Rh3NiGa2 (P-3m1) (-2% uniaxial strain along [1-100]) was studied in DFT-r2SCAN, where its average volume per atom equals 13.1 Å^3/atom. HfNiGa (No. 189) (+3% (0001) biaxial strain) was studied in DFT-PBEsol, where its average volume per atom equals 15.4 Å^3/atom. Within r²SCAN+D3(BJ), BaNb5O8 (No. 83) is found to have an average volume per atom of 12.8 Å^3/atom. Within DFT-r2SCAN, ZnMg2S3 (No. 156) is found to have an average volume per atom of 21.5 Å^3/atom. PdCu3Au3In5 (No. 156) was studied in DFT-r2SCAN, where its average volume per atom equals 19.7 Å^3/atom. Within DFT-PBEsol, Ni2CuIn2 (No. 156) is found to have an average volume per atom of 15.6 Å^3/atom. Within DFT-r2SCAN, Co2Pd2SbAs (P4mm) is found to have an average volume per atom of 14.9 Å^3/atom. D022-MgAl3 was studied in HSEsol, where its average volume per atom equals 17.4 Å^3/atom. ordered Ba0.5Sr0.5Al2S4 (No. 21) (+1% (100) biaxial strain) was studied in PET-MAD-S 1.6 (machine-learned potential), where its average volume per atom equals 25.2 Å^3/atom. Within MACE-MPA-0 (machine-learned potential), AlNi (C2/m) (+3% biaxial strain in the (001) plane) is found to have an average volume per atom of 13.6 Å^3/atom. Measurements on unstrained AlNi (Pm-3m) find a volume of 11.96 Å³/atom (diffraction). Within BEEF-vdW, BaSrHgSi (No. 216) is found to have an average volume per atom of 32.7 Å^3/atom. CuCa2GaTe4 (No. 121) was studied in MACE-MPA-0 (machine-learned potential), where its average volume per atom equals 36.4 Å^3/atom. Within SevenNet-0 (machine-learned potential), Fe2GaC (No. 194) (remark: not the ground state) is found to have an average volume per atom of 10.8 Å^3/atom. CFN (No. 59) was studied in rVV10 (remark: doubtful), where its average volume per atom equals 16.9 Å^3/atom. TaO2 (No. 164) was studied in HSE06+D3(BJ), where its average volume per atom equals 12.1 Å^3/atom. Experimentally, TaO2 (I41/a) has a volume of 11.31 Å³/atom (diffraction). Within DFT-r2SCAN, Au2InSb (No. 11) (P21/m configuration, 60% heteroatomic pairs) is found to have an average volume per atom of 22.0 Å^3/atom.